Computed values

Q: What does r2SCAN meta-GGA give for FeGa3 in P42/mnm?
A: The calculated density is 7.085 g/cm³, the mean distance to the closest neighbouring atom is 2.353 angstrom, the lattice parameter along the a axis is 6.185 angstrom, the c-axis length is 6.495 angstrom and the avg. 1NN shell distance (Ga site) is 2.410 angstrom.
Experimentally, FeGa3 (P42/mnm) has a = 6.262, c = 6.556 Å.

Q: What does DFT (PBEsol) give for In6WO12 in R-3 (remark: without LO-TO splitting)?
A: The ω_max(Γ) is 800 1/cm.

Q: What does HSE06 hybrid DFT give for HgZn3S3Te in R3m?
A: The E_form is -0.65 eV per atom.

Task: estimate the r2SCAN meta-GGA result for monoclinic In2PbBr2I2 in #12 ((100) plane strained biaxially by +0.8%).
Answer: strain energy per atom 0.319 meV/atom and mean in-plane normal stress in the tension-positive convention 0.160 GPa

Task: estimate the r2SCAN meta-GGA result for Ca2SeS2 in C2/m (remark: doubtful).
Answer: average electron effective mass 0.34 m_e

Q: What does HSE06 hybrid DFT give for monoclinic Cd6Te5Se in #8 ((010) plane strained biaxially by +1.5%) (remark: without LO-TO splitting)?
A: The ω_max(Γ) is 165 1/cm.

Task: estimate the DFT (PBEsol) result for FrNaHgS2 in I-4m2.
Answer: θD from elastic constants 162.7 K

Task: estimate the DFT (PBEsol) result for trigonal YAlO3 in #156.
Answer: average electron effective mass 0.38 m_e

Q: What does PET-OMAD-S (machine-learned potential) give for rhombohedral In3Al2N2P3 in #160?
A: The volume per atom is 19.1 Å3/atom.

Task: estimate the DFT (PBEsol) result for tetragonal NaLiCdTiO4 in #82 ((001) plane strained biaxially by -3%).
Answer: static dielectric constant κ 7.7

Q: What does PET-OMAD-S (machine-learned potential) give for orthorhombic ScNb2B4 in #71?
A: The E_form is -0.88 eV per atom.

Q: What does r2SCAN meta-GGA give for orthorhombic CaO2 in #33 ((001) biaxial strain, ε∥ = -3%, ε⊥ = 0) (remark: without LO-TO splitting)?
A: The ω_max(Γ) is 914 1/cm.

Q: What does rVV10 give for trigonal Hf3Pt2SSe9 in #156 (+0.5% uniaxial strain parallel to [1-100]) (remark: without LO-TO splitting)?
A: The ω_max(Γ) is 284 1/cm.

Q: What does PET-MAD-S 1.6+D3(BJ) (machine-learned potential) give for Ag2ZrCl6 in R-3 (+2% biaxial strain in the (0001) plane, other dimensions held)?
A: The strain energy per atom is 2.722 meV/atom and the mean in-plane normal stress in the tension-positive convention is 0.811 GPa.

Task: estimate the MACE-MPA-0 (machine-learned potential) result for Hf2Au2InGa in P-4m2.
Answer: max. Γ phonon freq. (computed cell) 165.8 1/cm and enthalpy of mixing ΔH_mix from the F-43m end members HfAuIn and HfAuGa 11.95 meV/atom

Q: What does HSE06 hybrid DFT give for KTlSi in P-6m2?
A: The computed electronic band gap is 0.00 eV.

Task: estimate the HISS result for hexagonal TaB2 in #194.
Answer: near-Fermi-level density of states (DOS, window half-width ≈ 0.4 eV) 0.076 states/eV per atom, arithmetic mean of the Voigt and Reuss shear moduli 273.1 GPa, VRH Young's modulus 635.7 GPa, elastic stiffness coefficient c11 641.0 GPa, elastic stiffness coefficient c12 136.3 GPa and elastic stiffness coefficient c13 137.3 GPa
When TaB2 (P6/mmm) is measured, the shear modulus is 228 GPa (powder) and the Young's modulus is 550 GPa.

Task: estimate the PBEsol+SOC result for cubic Ba2ZnSn in #225.
Answer: volume per atom 34.5 Å3/atom

Q: What does evGW0@r2SCAN give for tetragonal MgSe in #136?
A: The computed direct gap Eg,dir is 4.506 eV.
In experiments on MgSe (zincblende, F-43m), the band gap is 4.0 eV.

Task: estimate the r2SCAN meta-GGA result for hexagonal Au2C in #194.
Answer: volume per atom 14.6 Å3/atom

Task: estimate the DFT-LDA result for tetragonal Ti2W in #139.
Answer: near-Fermi-level density of states (DOS, window half-width ≈ 0.2 eV) 1.645 states/eV per atom and average electron speed at the Fermi level 2.781 10⁵ m/s

Q: What does DFT (PBEsol) give for trigonal Ga5AlP6 in #156?
A: The volume per atom is 20.2 Å3/atom.

Task: estimate the r2SCAN meta-GGA result for hexagonal MoV2B6 in #191.
Answer: calculated density 5.984 g/cm³, mean distance to the closest neighbouring atom 1.909 angstrom, lattice parameter along the a axis 5.231 angstrom, c-axis length 3.076 angstrom and avg. NN distance at the Mo site (12 neighbors) 2.341 angstrom

Task: estimate the r2SCAN+rVV10 result for cubic ScTiW4 in #216.
Answer: volume per atom 17.6 Å3/atom

Task: estimate the DFT (PBEsol) result for tetragonal Th4N4I3Br in #107.
Answer: bulk modulus B 28 GPa

Q: What does DFT (PBEsol) give for monoclinic TiAl in #8?
A: The near-Fermi-level density of states (DOS, window half-width ≈ 0.2 eV) is 0.535 states/eV per atom, the directionally averaged bare plasma frequency is 3.124 eV and the ⟨ρλ⟩ (orientational average) is 18.08 10⁻¹⁶ Ω m².

Q: What does r2SCAN meta-GGA give for Sb2Ga3BP6 in Pmm2?
A: The computed electronic band gap is 0.00 eV.

Task: estimate the PET-OMAD-S (machine-learned potential) result for tetragonal InB4P4Sb in #82.
Answer: bulk modulus B 126 GPa

Q: What does DFT (PBEsol) give for monoclinic Sr5MgSeS5 in #8?
A: The polycrystalline longitudinal elastic wave velocity vl is 5.065 km s⁻¹, the S-wave velocity of the polycrystalline material is 2.944 km s⁻¹ and the θD from elastic constants is 330.0 K.

Q: What does DFT (PBEsol) give for hexagonal TaTi2C3 in #187?
A: The calculated density is 8.012 g/cm³, the mean distance to the closest neighbouring atom is 2.202 angstrom, the lattice parameter along the a axis is 3.014 angstrom, the c-axis length is 16.47 angstrom and the avg. NN distance at the Ti site (6 neighbors) is 2.206 angstrom.

Q: What does GLLB-SC give for tetragonal ZnTiN2 in #122?
A: The average electron effective mass is 0.83 m_e.

Task: estimate the rev-vdW-DF2 result for hexagonal SrMg5 in #191.
Answer: near-Fermi-level density of states (DOS, window half-width ≈ 0.2 eV) 0.446 states/eV per atom